Computed values

r2SCAN gives Mo5NbZr2 (C2/m) an electronic DOS in a window of about ±0.2 eV centered on the Fermi energy of 0.855 states/eV per atom.

HISS predicts that Ti2Bi (I4/mmm) (+3% biaxial strain in the (100) plane, other dimensions held) (remark: doubtful: the cells may be in different spin or electronic states, so their differences needn't come from the stated change) has an electronic DOS in a window of about ±0.2 eV centered on the Fermi energy of 0.496 states/eV per atom and an energy relative to the unstrained structure of 25.68 meV per atom.

HSE06 predicts that MoSi2-type AlAu2 (+1.6% strain applied along the [110] axis) has an electronic DOS in a window of about ±0.2 eV centered on the Fermi energy of 0.210 states/eV per atom, a mean carrier speed at the Fermi energy of 13.04 10⁵ m/s, an energy relative to the unstrained structure of 1.069 meV per atom and a uniaxial tensile stress (negative in compression) of 1.230 GPa.

rev-vdW-DF2 gives Pt2TiS3Se3 (P3m1) (-4.5% biaxial strain parallel to (0001), zero out-of-plane strain) an electronic DOS in a window of about ±0.2 eV centered on the Fermi energy of 0.158 states/eV per atom.

WC predicts that In3Cu2 (P-3m1) (cell parameters taken from Ni2In3) has an electronic DOS in a window of about ±0.2 eV centered on the Fermi energy of 0.351 states/eV per atom.

mBEEF gives Cu2Mg3 (P-3m1) an electronic DOS in a window of about ±0.2 eV centered on the Fermi energy of 0.447 states/eV per atom.

HSE06 gives SnAg5Sb (P4/mmm) an electronic DOS in a window of about ±0.2 eV centered on the Fermi energy of 0.277 states/eV per atom.

r2SCAN gives ScRhGe (P-62m) (on the lattice of ScCuGe) an electronic DOS in a window of about ±0.2 eV centered on the Fermi energy of 0.362 states/eV per atom.

LDA predicts that Pt3Pd (Cmmm) (on the lattice of Pt3Cu) has an electronic DOS in a window of about ±0.2 eV centered on the Fermi energy of 1.661 states/eV per atom and a mean carrier speed at the Fermi energy of 3.609 10⁵ m/s.

r2SCAN gives Cu2LaB2C (I4/mmm) (cell parameters taken from LaIr2B2C) an electronic DOS in a window of about ±0.2 eV centered on the Fermi energy of 0.430 states/eV per atom, a ħω_p (directional average) of 4.681 eV, a Drude ħω_p (ab-plane component) of 4.571 eV, an ωp ∥ c of 4.893 eV, a (ρλ)_avg over directions of 12.49 10⁻¹⁶ Ω m² and a basal-plane ρλ of 13.34 10⁻¹⁶ Ω m².

PBEsol gives Nb2V (I4/mmm) an electronic DOS in a window of about ±0.2 eV centered on the Fermi energy of 1.533 states/eV per atom and a mean carrier speed at the Fermi energy of 3.997 10⁵ m/s.

LDA predicts that hcp indium (P6_3/mmc) has an electronic DOS in a window of about ±0.2 eV centered on the Fermi energy of 0.466 states/eV per atom, a ħω_p (directional average) of 10.39 eV, a Drude ħω_p (ab-plane component) of 9.984 eV, an ωp ∥ c of 11.17 eV, a (ρλ)_avg over directions of 6.939 10⁻¹⁶ Ω m² and a basal-plane ρλ of 7.504 10⁻¹⁶ Ω m². When In (I4/mmm) is measured, the plasma energy is 10.9 eV (unrestricted Drude plus two-Lorentz fit).

SCAN+rVV10 predicts that AlFeCr2 (Pmmm) (biaxial ε∥ = +2.4%, (001) plane) (remark: doubtful) has an electronic DOS in a window of about ±0.2 eV centered on the Fermi energy of 0.482 states/eV per atom, a mean carrier speed at the Fermi energy of 2.983 10⁵ m/s, a spin polarization P close to the Fermi level of -57.39 %, a maximum site-projected spin moment of 2.827 μB, an energy relative to the unstrained structure of 5.406 meV per atom and an average in-plane stress (tensile positive) of 1.756 GPa.

r²SCAN+SOC predicts that Fe2LaGe2 (I4/mmm) ([100] axis strained by +1.6%, remaining dimensions unchanged) has an electronic DOS in a window of about ±0.2 eV centered on the Fermi energy of 0.669 states/eV per atom.

r²SCAN+rVV10 gives HfTe2 (R-3m) an electronic DOS in a window of about ±0.2 eV centered on the Fermi energy of 0.166 states/eV per atom and a mean carrier speed at the Fermi energy of 4.091 10⁵ m/s.

LDA predicts that Al2CoLaAg (P4/mmm) (cell parameters taken from MgLaCoAl2) has an electronic DOS in a window of about ±0.2 eV centered on the Fermi energy of 0.660 states/eV per atom and a maximum site-projected spin moment of 0.000 μB.